compound	space group	case	functional	remark	result	experiment
ordered Ga0.4Al0.6P0.8As0.2	Imm2, No. 44	-	HSE03	-	calculated Eg 2.02 eV	-
K5AuCS	R3m, No. 160	-	PBE	-	lattice parameter along the a axis 5.351 angstrom; mass density 2.317 g cm⁻³; avg. NN distance rNN 2.781 angstrom	-
Ba2RuSnO6	P4/mmm	+2% uniaxial strain along [100], other dimensions held	revTPSS	-	net magnetization 0.22 μ_B/atom	-
greenockite (CdS)	-	+0.8% biaxial strain in the (0001) plane	PBE	doubtful	low-frequency dielectric constant 10.2	unstrained CdS (P63mc): static permittivity 8.9 (300 K)
TlNaCl2	P4/mmm, No. 123	-	PBEsol	-	lowest zone-center optical phonon frequency (negative if imaginary) 36.34 1/cm; average electronic part of the relative permittivity 4.209; polarization-averaged long-wavelength refractive index 2.052; signed birefringence (nε − nω) -0.076	-
Hf3SSe5	R3, No. 146	-	rev-vdW-DF2	-	volume per atom 24.4 Å3/atom	-
CuPt-ordered Ga0.5Al0.5As	-	-	GW (G0W0 from PBE)	-	calculated Eg 1.74 eV	-
AgCuAl	P3m1, No. 156	+6.75% shear strain between [1-100] and [11-20]	PBE	-	⟨vF⟩ 9.160 10⁵ m/s	-
ordered W0.5Mo0.5S1.25Se0.75	Cm, No. 8	-	PBE+D3(BJ)	doubtful	conduction-band effective mass 0.55 m_e	-
Sc5InN6	P2/m, No. 10	-	r2SCAN	-	bulk elastic modulus 208 GPa	-
Co2PtPd	Pmmm, No. 47	spins ferromagnetic	PBE	-	density of electronic states g(E) within roughly 0.4 eV on either side of the Fermi level 1.232 states/eV per atom; degree of spin polarisation around EF -67.87 %; largest on-site spin moment 1.912 μ_B	-
mu-phase Ta7Fe6	-	spins ferromagnetic	TPSS	-	density of electronic states g(E) within roughly 0.4 eV on either side of the Fermi level 0.994 states/eV per atom; degree of spin polarisation around EF -8.07 %; largest on-site spin moment 1.432 μ_B	-
NbPtS2Se2	P-6m2, No. 187	-	LDA	-	density of electronic states g(E) within roughly 0.2 eV on either side of the Fermi level 0.665 states/eV per atom	-
Hf3GeO8	P-4m2, No. 115	-	HSE06@PBE	-	calculated minimum vertical band gap 2.548 eV	-
ordered Sn0.0625Ge0.0625Si0.875	P-42m, No. 111	-	r2SCAN	-	calculated minimum vertical band gap 0.495 eV	-
La2YLuO6	Pm, No. 6	-3% uniaxial strain along [100]	PBE	-	volume per atom 14.7 Å3/atom	-
ordered Ta0.2Nb0.8N	P-6m2, No. 187	-1% uniaxial strain along [11-20]	PBEsol	-	volume per atom 10.6 Å3/atom	-
La2SbO2	I4/mmm	-	PBEsol	doubtful	density of electronic states g(E) within roughly 0.2 eV on either side of the Fermi level 0.172 states/eV per atom	-
Sc2Cr4O9	Pbam	-	r2SCAN	-	net magnetization 0.00 μ_B/atom	-
Al3AsSb2	P3m1, No. 156	-3% uniaxial strain along [11-20]	PET-OMat-S (machine-learned potential)	-	total energy per atom referenced to zero strain 6.756 meV/atom; σ (uniaxial, tension positive) -2.598 GPa	-
AlB2N3	P63mc	+0.5% biaxial strain in the (0001) plane	HSE06@PBE	-	calculated minimum vertical band gap 6.603 eV	-
CdZn2Sn	F-43m, No. 216	-	RPBE	doubtful: the k-mesh, or the interpolation on it, may be too coarse	density of electronic states g(E) within roughly 0.2 eV on either side of the Fermi level 0.369 states/eV per atom	-
LaB6	Pm-3m, No. 221	on the lattice of CaB6	MACE-MPA-0 (machine-learned potential)	-	longitudinal wave speed cL in a polycrystal 8.611 km s⁻¹; transverse sound velocity vt of the polycrystalline aggregate 4.720 km s⁻¹; elastic Debye temperature θD 725.7 K	unstrained LaB6 (Pm-3m): Debye temperature 468 K (from resistivity below 300 K, all phonon modes considered)
epsilon-Cu3Sn	Pmmn	-	PBEsol	-	volume per atom 13.8 Å3/atom	volume 14.05 Å³/atom (diffraction)
TiCuAl2	R3m, No. 160	-	EAM (force field)	-	volume per atom 15.9 Å3/atom	-
NiSnS3	R3m, No. 160	-	LDA	-	calculated Eg 0.00 eV	-
ordered CdSe0.375Te0.625	Pm, No. 6	Pm order with 46% unlike pairs	MACE-MPA-0 (machine-learned potential)	-	volume per atom 34.2 Å3/atom	-
Ta3Ga	Cmmm, No. 65	-	revPBE	doubtful: it includes the strain energy of another functional's geometry	heat of formation -0.06 eV atom⁻¹	-
K2SrNiN6O12	Fm-3, No. 202	at 1.5 GPa	r2SCAN	-	volume per atom 12.5 Å3/atom	K2SrNiN6O12 (Fm-3) at ambient pressure: volume 13.18 Å³/atom (diffraction)
Fe2GeN4	Fd-3m	-	PBE	-	density of electronic states g(E) within roughly 0.4 eV on either side of the Fermi level 0.398 states/eV per atom; degree of spin polarisation around EF -72.22 %; largest on-site spin moment 1.763 μ_B	-
B1 AlN	-	at 3 GPa	PBEsol	-	lattice parameter along the a axis 4.030 angstrom; mass density 4.160 g cm⁻³; avg. NN distance rNN 2.015 angstrom; d_min(N–first shell) 2.015 angstrom; longest N–neighbour distance in the first coordination sphere 2.015 angstrom; (V − V0)/V0 -1.104 %	AlN (phase not stated) at ambient pressure: density 3.26 g/cm³ (298 K, hexagonal); AlN (rock-salt (B1), Fm-3m) at ambient pressure: a = 4.045 Å (X-ray powder diffraction)
ordered Zr1.5Ti0.5O3S	Pm, No. 6	-	PBE	-	heat of formation -2.76 eV atom⁻¹	-